Computed values

## TiVGe (space group I4/mmm), +6.75% shear strain between [100] and [001]
DFT (r2SCAN) results
N(E) within ~0.2 eV of E_F: 0.540 states/eV per atom
strain energy per atom: 18.84 meV/atom
σ_shear: 5.905 GPa

## WNb2Cr2N5 (space group #44)
MACE-MPA-0 (machine-learned potential) results
V/N: 10.0 Å³ per atom

## V2IrNi2Si4 (space group #156)
rMS-RPBEl results
N(E) within ~0.2 eV of E_F: 0.419 states/eV per atom
spin polarization near E_F: 27.85 %
maximum spin magnetic moment on a single atom: 0.790 μ_B

## Al6N3PAs2 (space group #156)
DFT (r2SCAN) results
N(E) within ~0.4 eV of E_F: 0.056 states/eV per atom

## Li3N (space group #221)
DFT-PBEsol results
computed band gap: 0.81 eV
lab value: Li3N (hexagonal alpha-Li3N, P6/mmm): band gap = 2.18 eV (single crystal, optical measurement)

## AlB3As4 (space group #160), +3% uniaxial strain along [1-100], other dimensions held
HSE12 results
computed minimum vertical band gap: 1.643 eV

## Zr2MnHg (space group #123), at 7.5 GPa
vdW-DF3-opt2 results
V/N: 17.7 Å³ per atom

## TlGaF6 (space group #148)
TASK results
computed band gap: 4.49 eV

## K2CdSnI6 (space group R3)
hybrid DFT (HSE06) results
computed minimum vertical band gap: 2.353 eV
harmonic mean of the directional hole effective masses: 0.721 m_0

## Mg2Pb3S3Se2 (space group #44), +1% biaxial strain in the (001) plane
hybrid DFT (HSE06) results
cell parameter a: 4.059 Å
cell parameter along the b axis: 5.914 Å
unit cell dimension c: 20.51 Å
volumetric mass density: 6.236 g/cm3
average nearest-neighbor distance: 2.758 Å
shortest center-to-vertex distance in the Pb coordination polyhedron: 2.817 Å

## NaBa4Ta3O12 (space group #229), +3% shear strain between [110] and [001]
hybrid DFT (HSE06) results
remark: doubtful: the result may have an error that comes from the set-up or the analysis
effective mass of electrons: 0.77 m_0

## Zn4InPbSi2As8 (space group Amm2), +2% uniaxial strain along [010]
SevenNet-l3i5 (machine-learned potential) results
strain energy per atom: 1.724 meV/atom
longitudinal stress in uniaxial tension (+) or compression (−): 1.134 GPa